Calculated properties

Task: estimate the SCAN result for Pt3Te2 (R32, no. 155).
Answer: calculated electronic band gap 0.00 eV

Task: estimate the DFT (r2SCAN) result for Zr4W (I4/m).
Answer: calculated electronic band gap 0.00 eV

Q: What does r²SCAN+SOC give for La2Li2HfZrPt4 (C222)?
A: The calculated electronic band gap is 0.00 eV.

Task: estimate the optPBE-vdW result for CoNbTa (P4/nbm, no. 125).
Answer: calculated electronic band gap 0.00 eV

Task: estimate the PBEsol+D3 result for Al2GaLa2Ge (P-6m2, no. 187).
Answer: calculated electronic band gap 0.00 eV

Q: What does HSE03 give for beta-WB ((001)-plane biaxial strain: -1.2%)?
A: The calculated electronic band gap is 0.00 eV.
As measured, unstrained WB (Cmcm) has a band gap of 0 eV (a metal, no gap).

Task: estimate the hybrid DFT (HSE06) result for Li5NBr2 (Immm).
Answer: calculated electronic band gap 3.37 eV

Task: estimate the hybrid DFT (HSE06) result for Al2BaB2O7 (Cmcm, no. 63).
Answer: calculated electronic band gap 7.01 eV
In experiments on Al2BaB2O7 (R32), the optical gap is 6.19 eV.